Simulation summary

PBEsol predicts that InAl2N3 [Imm2] (biaxial ε_∥ = +3.6%, (001) plane) has a volume of 12.2 Å³ per atom. PBEsol gives CsRbIn2I6 [Cm] a volume of 51.5 Å³ per atom. PBEsol gives vacancy-ordered double perovskite Cs2PbCl6 a volume of 31.4 Å³ per atom. When Cs2PbCl6 (Fm-3m) is measured, the volume is 31.57 Å³/atom (diffraction). MACE-MPA-0 (machine-learned potential) gives InGaAlP3 [Cc] a volume of 22.7 Å³ per atom. PBEsol predicts that NiPtF6 [R-3] (biaxial ε_∥ = -0.75%, (10-10) plane) has a volume of 11.8 Å³ per atom. In experiments on unstrained NiPtF6 (R-3), the volume is 12.00 Å³/atom (diffraction). PBEsol gives Zr3Hf2NbN6 [P3m1] a volume of 11.4 Å³ per atom. HSE03 predicts that Ti2CGe MAX phase [P6_3/mmc] has a volume of 13.1 Å³ per atom. PBEsol gives Zn3SeTe2 [Cc] a volume of 25.9 Å³ per atom. r2SCAN gives HgBe7S5Se3 [P3m1] a volume of 16.7 Å³ per atom. r2SCAN predicts that NbW2 [Fd-3m] has a volume of 17.4 Å³ per atom. HSE06 gives TiCrRu5Ir [Amm2] a volume of 13.4 Å³ per atom. AM05 gives AlInV2O8 [C2/m] a volume of 12.3 Å³ per atom. PBEsol gives HfV2C3 [P-3m1] a volume of 9.9 Å³ per atom. r2SCAN gives NaO [C2/m] a volume of 13.5 Å³ per atom. As measured, NaO (P-62m) has a volume of 12.40 Å³/atom (diffraction). r2SCAN+SOC predicts that TiTaCu [P4/nmm] (at 3 GPa) has a volume of 15.2 Å³ per atom. PBEsol predicts that Ca3PbF8 [Pm-3m] (biaxial ε_∥ = +1.6%, (001) plane) has a volume of 14.6 Å³ per atom.